First-principles data

Compound	Symmetry	System	Theory	Remark	Result	lab value
Y6AlTe2	P-62m	(10-10) surface, 14.2 Å film	DFT-PBEsol	-	surface energy 0.80 J/m²	-
Ge5Si2	#44	neutral Ge vacancy (site 6 of 6), 28-atom simulation cell	DFT-HSE06	-	computed gap between the highest occupied and lowest unoccupied levels 0.000 eV	-
Ba2AuCu(010) surface	#38	film thickness 9.1 Å	DFT-HSE06	-	work function Φ 2.68 eV	-
HfTiGe	P4/nmm	neutral O interstitial, 24-atom cell	BLYP	-	density of states N(E) averaged over approximately EF ± 0.4 eV 0.684 states/eV per atom	-
H4NBr phase III	-	-	HSE06+BSE	-	binding energy of the lowest Q = 0 exciton 0.573 eV; energy of the lowest optically active exciton 5.103 eV; index of refraction n at a wavelength of 589 nm accounting for electron-hole attraction 1.863	H4NBr (solid, Pm-3m): refractive index = 1.712 (at 589 nm)
TaTiNbMo5	#42	-	DFT-HSE06	-	volume per atom 15.9 Å^3/atom	-
Cs2PbSbH(010) surface	#11	film thickness 7.0 Å	rMS-RPBEl	doubtful: it includes the strain energy of another functional's geometry	surface energy 0.16 J/m²	-
Sr6Si2SO	C2/m	-	DFT-PBEsol	-	average bond length from O to its 6 closest atoms 2.575 Å; average bond length from S to its 6 closest atoms 2.835 Å	-
CaMgSc2Zn4	#166	-	DFT-HSE06	-	density of states N(E) averaged over approximately EF ± 0.2 eV 0.425 states/eV per atom	-
GaAl7P7As	Cm	Sn substituting for Al (site 1 of 7), 1 in 14	DFT-r2SCAN	-	substitutional energy 2.38 eV	-
Cr2InCl6	P-31m	-	DFT-HSE06	-	net spin moment 0.78 μ_B/atom	-
HgZn4SeTe4(010) surface	#8	film thickness 8.6 Å	HISS	-	electron affinity 3.39 eV	-
MgLa2Pt3Sn4	#115	neutral Pt vacancy (4-fold site), 30-atom simulation cell	r²SCAN+SOC	-	density of states N(E) averaged over approximately EF ± 0.4 eV 0.384 states/eV per atom	-
InSbSe3	#156	two-dimensional (2D) nanosheet, 1L nanosheet	N12-SX	-	computed bandgap energy 1.23 eV	bulk InSbSe3 (Pnma): band gap = 0.92 eV (optical measurement)
ordered Hf0.5Zr1.5N	#65	neutral H interstitial defect, vs. pure elements, 24 atoms/cell	DFT-PBEsol	-	E_f -0.76 eV	-
FePt8	#139	-	DFT-PBEsol	-	density of states N(E) averaged over approximately EF ± 0.2 eV 0.962 states/eV per atom; degree of spin polarisation around EF -3.44 %; VRH shear modulus G 96.31 GPa; VRH-averaged elastic modulus E 258.9 GPa; C11 419.8 GPa; C12 179.3 GPa	-
Mg2MnRh3	#123	Cd dopant on a Mg site, 1-in-8 replacement	N12	-	density of states N(E) averaged over approximately EF ± 0.4 eV 0.807 states/eV per atom; total magnetization of the cell 0.051 μ_B; maximum atom-resolved spin moment 3.346 μ_B	-
CaTlTeI	#160	two-dimensional (2D) nanosheet, 3 ML	DFT (LDA)	-	cleavage energy 0.60 J/m²	-
CaRuGa2	R-3m	(11-20) surface, 6.3 Å film	DFT-r2SCAN	-	surface energy 1.35 J/m²	-
AgGa7	Fm-3m	neutral H interstitial, 32-atom cell	optPBE-vdW	doubtful	density of states N(E) averaged over approximately EF ± 0.4 eV 0.401 states/eV per atom	-
HfZr5Au2N2	#139	-	MS-PBEl	-	volume per atom 17.4 Å^3/atom	-
BaScP	#129	-	PET-MAD-S 1.6 (machine-learned potential)	-	volume per atom 31.6 Å^3/atom	-
Ni2Cu4Al	R3m	(11-20) surface, 5.1 Å film	DFT-PBEsol	-	net spin moment 0.08 μ_B/atom	-
Ga2STe2	Imm2	-	HSEsol+SOC	-	computed bandgap energy 2.10 eV	-
GaAl4PAs4(010) surface	#8	film thickness 4.0 Å	DFT-PBEsol	-	VBM depth below vacuum 5.65 eV	-
La3AuAg3(100) surface	#44	film thickness 9.3 Å	r²SCAN+SOC	-	work function Φ 3.12 eV	-
Pt13Ag3	#38	neutral Pt vacancy (site 6 of 7), 32-atom simulation cell	HSEsol	-	density of states N(E) averaged over approximately EF ± 0.4 eV 0.843 states/eV per atom	-
La3SO3	#148	neutral Cu interstitial defect, 28-atom simulation cell	DFT (LDA)	doubtful	total magnetization of the cell 0.000 μ_B; maximum atom-resolved spin moment 0.000 μ_B	-
CaAg2In2	#69	Mg dopant on an In site (5-fold site), 1-in-12 replacement	DFT (LDA)	doubtful: it includes the strain energy of another functional's geometry	substitutional energy 0.31 eV	-
Ba4Au5Ge3	#8	neutral Ge vacancy (next to 3 Au and 1 Ge), vs. pure elements, 36 atoms/cell	DFT-HSE06	doubtful: it includes the strain energy of another functional's geometry	E_f 1.26 eV	-
La3RuSn	-	slab model of the (010) surface, slab thickness of about 7 Å, surface indexed in the ordered cell	DFT-PBEsol	-	lattice constant a 5.927 Å; unit-cell edge length b 7.199 Å; average distance from each atom to its closest neighbor 2.621 Å; thickness excluding van der Waals radii 6.489 Å	-
BeHgZn3Te5(100) surface	#44	film thickness 4.3 Å	DFT-r2SCAN	-	average distance from each atom to its closest neighbor 2.531 Å; film thickness t from the outermost nuclear positions 3.125 Å; smallest interatomic separation 2.349 Å	-